| Crystal | Symmetry | Case | Theory | Remark | Result | observed |
|---|---|---|---|---|---|---|
| gallium mononitride | - | at 7.5 GPa | DFT (PBE) | without LO-TO splitting | highest-frequency Γ mode without LO–TO splitting 688 cm⁻¹ | GaN (P63mc) at ambient pressure: highest zone-centre phonon 692 cm⁻¹ (300 K, inelastic x-ray scattering) |
| tetragonal Cl4F2Na3Sc | I4/mmm | - | DFT (PBE) | - | volume 30.6 Å³/atom | - |
| tetragonal ordered Hf0.25Zr0.75S2 | I-42m | at 0.5 GPa | DFT (r2SCAN) | - | volume 20.8 Å³/atom | - |
| rhombohedral ordered Si0.5Sn0.5 | R3m | -1% biaxial strain in the (0001) plane | DFT (PBEsol) | - | mh* (harmonic average over directions) 0.108 m_0; energy difference ΔE with respect to the unstrained lattice 2.498 meV per atom; average in-plane normal stress (+ tensile, − compressive) -1.489 GPa | - |